A (110) slab of SrTl intermetallic in Pm-3m (14.2-Å-thick slab) was studied in r2SCAN, where its surface energy equals 0.56 J m-2.
As measured, undoped Cd2ZnSe3 (alloy, P63mc) has a band gap of 1.99 eV (295 K, photoluminescence). Within r2SCAN+D3(BJ)-ATM, the Te_Se defect (next to 3 Cd and 1 Zn) in cadmium zinc selenide (Cd2ZnSe3) in P31m (1 of 18 replaced) is found to have a computed largest gap near EF of 1.153 eV and a computed highest occupied to lowest unoccupied eigenvalue gap of 1.153 eV.
Ga2 S4 Sb1 in I4/m was studied in PBEsol, where its average DOS within approximately ±0.2 eV of the Fermi level equals 0.582 states/eV per atom, its VRH shear modulus G equals 14.75 GPa, its modulus of elasticity (Hill average) equals 36.90 GPa, its elastic tensor component C11 equals 54.12 GPa, its elastic tensor component C12 equals 0.15 GPa and its elastic tensor component C13 equals 6.60 GPa.
Within r2SCAN, a (10-10) film of GdPt2In intermetallic (around 8 angstroms thick, outermost gadolinium swapped out for lanthanum) is found to have a work function of 3.46 eV.
The Ti_Ir[0] defect in titanium iridium silicide (TiIrSi) in Pnma (24-atom host supercell) was studied in BLYP (remark: doubtful: the average over energy may be far from the value at the Fermi level itself, and can even change the other way), where its average DOS within approximately ±0.4 eV of the Fermi level equals 0.669 states/eV per atom.
As1 Ca4 Cs4 P1 Sb2 in I4mm was studied in r2SCAN, where its V/N equals 40.0 Å³ per atom.
The (0001) surface of Ta2NbCo9 in R-3m (12.3 Å film) was studied in HSEsol, where its computed energy gap equals 0.00 eV.
Within HISS, a (100) slab of AgCu2Al intermetallic in Pmmn (12.9-Å-thick slab) is found to have a work function of 4.84 eV.